LaBr2F in P63/mmc by PBEsol ΔSCF, scaled to measurement => energy of the first 4f→5d absorption band of Ce³⁺ 3.93 eV, photon energy of Ce(III) 5d-4f luminescence 3.77 eV
NbN/HfO2 (1.4 nm)/SiO2 (0.87 nm) stack with 3 N in the O plane, 4 Hf in the contact plane and 1 B in the second plane by GGA-PBEsol => work of separation 8.20 J/m^2
ScCoNi in P3m1 by r²SCAN (remark: the magnetic order is undecided) => net magnetic moment μ 0.44 μB per atom
N2/NaF(001) by CCSD(T) embedded in MP2 and periodic PBE-D3 => binding energy 0.0801 eV
Er5Pt4 in R-3m by r²SCAN => ρ_calc 13.44 g/cc, density of states at the Fermi level 0.584 per eV per atom
TlAcTe2 (331) in Fm-3m by r2SCAN+rVV10 => surface energy per unit area 0.50 J/m^2
Heusler LuNi2Sn by r²SCAN => heat of formation -0.48 eV atom⁻¹
Zr2Os3Ir in R-3m by r²SCAN => ρ_calc 15.59 g/cc, decomposition energy ΔE_d (compound minus competing phases) 65 meV per atom, cohesive energy 7.62 eV atom⁻¹, density of states at the Fermi level 0.89 per eV per atom